Computed values

DFT-PBEsol gives arsenic trioxide (P31c) a mean atomic volume of 15.0 Å^3/atom. In experiments on As2O3 (P21/c), the volume is 15.41 Å³/atom (diffraction).
DFT (r2SCAN) gives HfLi2 (P6/mmm) a mean atomic volume of 18.8 Å^3/atom.
PET-OMat-S (machine-learned potential) gives MoPt2 (Immm) (-1.5% [100] uniaxial strain) a mean atomic volume of 15.3 Å^3/atom. Experiment gives unstrained MoPt2 (Immm) a volume of 15.06 Å³/atom (diffraction).
vdW-DF predicts that fluorite-type PtSn2 has a mean atomic volume of 25.3 Å^3/atom. When PtSn2 (Fm-3m) is measured, the volume is 22.19 Å³/atom (diffraction).